According to B3LYP, cadmium telluromolybdate in P-42_1m, no. 113 has a ΔE_f of -1.59 eV/atom.

In experiments on Ti2Ga (P63/mmc), the formation enthalpy is -117 kJ/mol (give or take 0.015, by high-temperature direct synthesis calorimetry). According to revPBE+D3, intermetallic Ti2Ga in P6_3/mmc, no. 194 has a ΔE_f of -0.46 eV/atom.